Q: What does r²SCAN give for cubic HfAl4CSe6 [F-43m, cubic]?
A: The bulk modulus is 76 GPa.

Task: estimate the r2SCAN+rVV10 result for trigonal Pt3Te5Se [P31m, trigonal].
Answer: exfoliation energy per unit area 25.3 meV/Å^2 and exfoliation energy per unit area without the van der Waals term 4.6 meV/Å^2

Q: What does r²SCAN give for trigonal TiAl2La2CaO9 [P3c1, trigonal]?
A: The net magnetic moment μ is 0.00 Bohr magnetons per atom.

Q: What does B3LYP give for triclinic PbCd7BeSi7As12P4 [P1, triclinic]?
A: The theoretical density is 4.76 g/cm3 and the E_compound − E_competing phases is 44 meV per atom.

Task: estimate the HSEsol result for tetragonal SnBe7Cu16CaSi7Te32 [P-42m, tetragonal].
Answer: formation energy -0.28 eV/atom

Task: estimate the r²SCAN result for Mg16Ge10Si6AsN31 [P1].
Answer: bulk modulus 164 GPa

Task: estimate the r²SCAN result for rhombohedral Ta2CaN2 [R-3m, rhombohedral].
Answer: theoretical density 10.65 g/cm3, E_compound − E_competing phases -18 meV per atom, cohesive energy 6.74 eV/atom and density of states at the Fermi energy 0.17 per eV per atom

Q: What does r²SCAN give for orthorhombic NiGe2(221) [Cmce, orthorhombic] (NSP calculation)?
A: The E_vac − E_F is 4.66 eV.

Task: estimate the r²SCAN result for hexagonal NbCsSe2 [P63/mmc, hexagonal].
Answer: r2SCAN high-frequency relative permittivity 12.28

Task: estimate the r²SCAN result for the (11-20) surface of GdCu5In [R-3m].
Answer: E_vac − E_F 4.09 eV

Q: What does r2SCAN+rVV10 give for zinc-blende ZnO?
A: The formation energy is -1.65 eV/atom.
Measurements on ZnO (wurtzite, P63mc) find a formation enthalpy of -350.5 kJ/mol, or -1.816 eV/atom (298.15 K).

Task: estimate the r2SCAN+rVV10 result for tetragonal BiAu3Pt2Pd4(001) [P4mm, tetragonal].
Answer: γ_surf 1.34 J/m2

Task: estimate the r2SCAN+U result for alpha-quartz SiO2.
Answer: mean atomic volume 12.6 A^3/atom
When it is measured, the volume is 12.56 Å³/atom (diffraction).

Task: estimate the r²SCAN result for GdAl23Si6O48 [Pm].
Answer: theoretical density 3.80 g/cm3, E_compound − E_competing phases 80 meV per atom and cohesive energy 6.40 eV/atom

Task: estimate the r2SCAN+rVV10 result for rhombohedral Bi3Li4SbSe8 [R-3m, rhombohedral].
Answer: total (electronic + ionic) dielectric constant ε_0 for screening of a point charge 166.3

Task: estimate the an estimate of Ce³⁺'s light (PBEsol ΔSCF and a learned potential's force constants, scaled to measurement) result for Ba8Sr7Y9Al8O39N [Pm] (site: Y1).
Answer: estimated Ce³⁺ 5d→4f emission energy 2.23 eV

Q: What does r²SCAN give for the (110) surface of Cu3Ta4O12 [Im-3]?
A: The γ_surf is 1.29 J/m2.

Task: estimate the the study of doping limits (r2SCAN+rVV10, against HSE06's band edges) result for PtGeTe [Pca21].
Answer: E_pin(p-type) − E_VBM -0.39 eV and n-type doping limit below the CBM -0.70 eV

Task: estimate the r2SCAN+rVV10 result for Na2PdPtIn [P2/m].
Answer: formation energy -0.30 eV/atom

Q: What does r2SCAN+rVV10 give for rhombohedral Bi2Se2S [R-3m, rhombohedral]?
A: The bulk modulus is 34 GPa.

Task: estimate the r²SCAN result for the (001) surface of ZnGa4GeSi3O15 [P21/m].
Answer: γ_surf 0.48 J/m2

Q: What does r2SCAN+rVV10 give for tetragonal GaGe3 [I-42d, tetragonal] (face: (0 0 1)) (remark: with most of the surface rearranged)?
A: The Wulff-averaged surface energy is 0.84 J/m2, the proportion of the equilibrium particle surface occupied by the dominant facet type is 52 %, the flatness of the equilibrium crystal shape is 1.07, the elongation of the equilibrium morphology is 1, the sphericity (Wulff construction) is 0.94 and the energy of formation for a particle 5 nanometres in size is 0.242 eV/atom.

Q: What does r²SCAN give for TaW2Al [P4/nmm]?
A: The elastic shear modulus is 84 GPa and the Young's modulus E is 223 GPa.

Q: What does HSE06 give for Mn11GaGe11BO36 [P1] (remark: the magnetic order is undecided)?
A: The net magnetic moment μ is 0.08 Bohr magnetons per atom.

Task: estimate the r²SCAN result for tetragonal Ga2Pt3Si4(105) [I4/mmm, tetragonal].
Answer: γ_surf 1.20 J/m2

Task: estimate the r²SCAN result for tetragonal Ta4TiSi2Sb [I4/mcm, tetragonal].
Answer: net magnetic moment μ 0.00 Bohr magnetons per atom

Q: What does r²SCAN give for hexagonal PbPt2Te [P-6m2, hexagonal]?
A: The mean atomic volume is 22.1 A^3/atom.

Q: What does r²SCAN give for a dilute Cu impurity in AlTi2C MAX phase?
A: The dissolution energy of copper is 0.69 eV, the dissolution energy of copper at saturation is 1.04 eV, the relaxation volume of the Cu solute is -2.9 Å³ and the change in heat of solution ΔH_sol on going from the elemental reference to saturation is 0.35 eV.

Q: What does r2SCAN+rVV10 give for tetragonal CaLi2SiS4 [I-42m, tetragonal]?
A: The theoretical density is 2.29 g/cm3, the E_compound − E_competing phases is -4 meV per atom and the cohesive energy is 4.36 eV/atom.

Q: What does DD-r2SCANH with spin-orbit coupling give for tetragonal MoBaO4?
A: The calculated energy band gap is 7.05 eV.
In experiments on it, the band gap is 4.43 eV (Urbach fit of absorption edge).

Task: estimate the r²SCAN result for CsRhGe [P4/nmm].
Answer: theoretical density 4.58 g/cm3, E_compound − E_competing phases -73 meV per atom, cohesive energy 3.78 eV/atom and density of states at the Fermi energy 0.39 per eV per atom

Task: estimate the r²SCAN result for hexagonal IrTaGe [P-62m, hexagonal] (remark: the magnetic order is undecided).
Answer: net magnetic moment μ 0.05 Bohr magnetons per atom